First-principles data

formula, symmetry, case, expt., functional, remark, result
tetragonal CaSnZnO₃, P4mm, -, -, LDA, doubtful: the gap is so narrow that the bands may be crossed or inverted, computed band gap 0.1 eV
orthorhombic GeTeO₄, Cmmm, -, -, GGA-PBEsol, -, formation energy -1.2 eV atom⁻¹
Mn2AsCl, Cm, on the lattice of Mn2PCl, -, r2SCAN+rVV10, -, net magnetic moment μ 0.0 μB per atom
monoclinic Y₂O₃, C2/m, on the lattice of La2O3, unstrained Y2O3 (Ia-3): band gap = 5.6 eV (approximate value), HSE06@PBE, -, computed band gap 5.1 eV
orthorhombic GeSi₂O₆, C222, +0.8% biaxial strain in the (010) plane, -, PET-OMAD-S (machine-learned potential), -, strain energy per atom 0.967 meV/atom; mean biaxial stress (tension positive) 1.311 GPa
FeSe, -, "atomically thin sheet, +2% uniaxial strain along a shortest lattice vector, other dimensions held", -, MACE-MPA-0 (machine-learned potential), -, strain energy per atom 1.501 meV/atom; 2D uniaxial stress σ (positive in tension) 0.730 N/m
hexagonal Sc₅GaN₆, P6̄m2, -, -, r²SCAN, -, transverse wave speed cT in a polycrystalline solid 4.285 km/s; Debye temperature from elastic constants 607.0 K
trigonal ordered Ga₀.₁₂₅Al₀.₈₇₅N, P3m1, -, -, MS2, -, conduction-band effective mass 0.31 m0
tetragonal CdSnO₂, P4/nmm, -, -, PBE+D3(BJ), -, theoretical density 6.729 g/cm³; average nearest-neighbour interatomic distance 2.241 angstrom; lattice constant a 4.053 angstrom; c 7.904 angstrom; ⟨d⟩ from the Cd site to its 4 NNs 2.224 angstrom
IrAg3, Pmm2, -, -, GGA-PBE, doubtful, Fermi velocity averaged over the Fermi surface 4.160 10⁵ m/s
trigonal InAl₂P₃, P3m1, -, -, HSE, -, computed band gap 2.0 eV
O3-type NaCrS2, R-3m, -, -, LDA, without LO-TO splitting, highest phonon wavenumber at q = 0 (without LO–TO splitting) 324 cm^-1
tetragonal ScGaAl₂P₄, P4/mmm, +3% biaxial strain in the (001) plane, -, r²SCAN, -, electronic DOS in a window of about ±0.2 eV centered on the Fermi energy 0.247 states/eV per atom; mean biaxial stress (tension positive) 5.248 GPa
W3Mo2Si10, C2/m, -, -, SevenNet-0 (machine-learned potential), -, bulk modulus K 215 GPa
orthorhombic CaPtCdSn, Amm2, -1.5% biaxial strain in the (010) plane, -, GGA-PBEsol, "doubtful: the k-mesh, or the interpolation on it, may be too coarse", electronic DOS in a window of about ±0.2 eV centered on the Fermi energy 0.322 states/eV per atom
WSeTe, -, sheet, -, GGA-PBEsol, -, frequency of the lowest Γ-point optical mode (negative values denote imaginary frequencies) 140.1 cm^-1
orthorhombic Ga₂B₃N₄P, Imm2, on the lattice of Al2B3N4P, -, GGA-PBEsol, -, harmonic mean of the directional hole effective masses 0.372 m0
monoclinic AlSbO₄, P2₁, at 1.5 GPa, -, GGA-PBE, -, theoretical density 3.290 g/cm³; average nearest-neighbour interatomic distance 1.774 angstrom; shortest interatomic distance involving Al 1.741 angstrom
cubic CdO, Fm3̄m, -, volume = 12.95 Å³/atom (diffraction), LDA, -, atomic volume 13 A^3/atom
Ba3SrMo4O16, P1, +1.5% biaxial strain in the (010) plane, -, GGA-PBEsol, doubtful, conduction-band effective mass 2.36 m0
orthorhombic LiAg₃O₂, Ibam, +1.12% shear strain between [010] and [001], -, GGA-PBEsol, -, average nearest-neighbour interatomic distance 2.052 angstrom; shortest Ag–X distance (X in the first shell) 2.097 angstrom; d_max from Ag to its first coordination shell 2.108 angstrom
tetragonal CoNiAl, I4mm, -1.5% uniaxial strain along [110], -, GGA-PBE, -, atomic volume 12 A^3/atom
tetragonal Fe₃TlO₄, I4/m, -, -, PBE+U, -, formation energy -1.3 eV atom⁻¹
orthorhombic ordered Sn₀.₅Ge₀.₅O, Cmc2₁, -, -, HSE06@PBE, -, computed band gap 2.3 eV